Simulation summary

HSE06 predicts that neutral H in an interstitial position (H_i) in HfPt6Cu (P4/mmm) (32-atom supercell, referenced to the pure elements) (remark: doubtful: it includes the strain energy of another functional's geometry) has an energy of formation of 0.0 eV. r2SCAN+rVV10 predicts that Nb substituting for Ag in AgAlS2 (P3m1) (1 in 9) has a M_tot per cell of 4 Bohr magnetons and a largest on-site spin moment of 1.913 Bohr magnetons. PBEsol gives Mg-site Ag (AgMg) in MgCdZnO3 (C2/m) (1/6 substitution) a ΔE_sub of 5.8 eV. GAM predicts that V7Ir (I4/mmm) has an average DOS within approximately ±0.4 eV of the Fermi level of 1.036 states/eV per atom. DD-PBE0 predicts that Zr-site Nb (NbZr) in Ba2ZrTiO6 (P4mm) (1/4 substitution) (remark: doubtful: the k-mesh, or the interpolation on it, may be too coarse) has a calculated widest DOS gap near the Fermi level E_F of 3.649 eV. When undoped Ba2ZrTiO6 (alloy, Pm-3m) is measured, the band gap is 3.3 eV (diffuse reflectance). PBEsol predicts that the (001) surface of α-cristobalite SiO2 (P41212) (8.8 Å film) has a VBM depth below vacuum of 8.1 eV. When SiO2 (amorphous) is measured, the ionisation energy is 9.4 eV. r2SCAN+SOC gives Si substituting for Ga (5-fold site) in CaPt4Ga6 (P-6m2) (1 in 18) an average DOS within approximately ±0.4 eV of the Fermi level of 0.344 states/eV per atom. MS-B86bl gives GdPd2In (Fm-3m) (remark: doubtful: it includes the strain energy of another functional's geometry) a formation energy of -0.8 eV per atom. N12 gives the (010) InAl2P3 surface (Cc) (film 11.9 angstroms in thickness) a VBM depth below vacuum of 5.3 eV. r2SCAN predicts that Co-site Ag (AgCo) (next to 1 Co, 2 Fe, 7 Ni and 2 Pd) in Fe3Co3PdNi9 (Pm) (1/6 substitution) has an average DOS within approximately ±0.4 eV of the Fermi level of 0.768 states/eV per atom, a spin polarization near the Fermi level of -65.66 %, a M_tot per cell of 40.24 Bohr magnetons and a largest on-site spin moment of 3.142 Bohr magnetons. r2SCAN gives Pb substituting for Zn in Cu2ZnSiSe4 (Pmn21) (1 in 4) a ΔE_sub of 1.1 eV. r2SCAN+rVV10 gives neutral H in an interstitial position (H_i) in In5AlN2As4 (P3m1) (36-atom supercell, referenced to the pure elements) (remark: doubtful: it includes the strain energy of another functional's geometry) an energy of formation of -0.6 eV. r2SCAN predicts that Nb5C4N (R-3m) has an average DOS within approximately ±0.4 eV of the Fermi level of 0.374 states/eV per atom. r2SCAN+D3(BJ) gives In2SeS (P1) a V/N of 25 Å3/atom. r2SCAN predicts that Ti-site Hf (HfTi) (next to 4 Ir, 4 Rh and 4 Ti) in Ti3IrRh2 (P4/mmm) (1/12 substitution) has an average DOS within approximately ±0.4 eV of the Fermi level of 0.977 states/eV per atom. r2SCAN+rVV10 gives V substituting for Sc (site 1 of 2) in Y3ScO6 (R-3) (1 in 4) a M_tot per cell of 2 Bohr magnetons and a largest on-site spin moment of 1.607 Bohr magnetons. r2SCAN+D3(BJ) predicts that Sn3S4Se2 (R3) has a calculated VBM–CBM gap of 1.4 eV. PET-OMAD-S (machine-learned potential) gives TaNb7N12 (Pm) a formation energy of -1.2 eV per atom. r2SCAN predicts that a neutral Nb vacancy defect (VNb) (next to 3 Al, 12 Fe and 1 Ta) in TaNb2Fe8Al (P3m1) (36 atoms per supercell) has an avg. 1NN radial relaxation around the defect (+ outward, − inward) of -0.019 Å and a max. displacement of host atoms of 0.150 Å. HSE06 predicts that Fe10O11 (P-1) (remark: not the ground state) has an average DOS within approximately ±0.4 eV of the Fermi level of 0.019 states/eV per atom and a largest on-site spin moment of 3.957 Bohr magnetons. HSE06 gives the (010) surface of InTiF5 (Imm2) (13.4 Å film) a calculated VBM–CBM gap of 1.9 eV. r2SCAN+D4 gives Te-site Sb (SbTe) in Mg2TeCl2 (R-3m) (1/7 substitution) (remark: doubtful: the moment doesn't fit the electron count, so bands are partly filled on this k-mesh) a M_tot per cell of 0.556 Bohr magnetons and a largest on-site spin moment of 0.140 Bohr magnetons. LDA predicts that the (001) surface of Ti3MoC3 (Cmcm) (6.4 Å film) has an electron work function of 4.5 eV. PBEsol gives the (110) TiAuZn2 surface (Fm-3m) (film 4.4 angstroms in thickness) a surface energy of 1.3 J/m².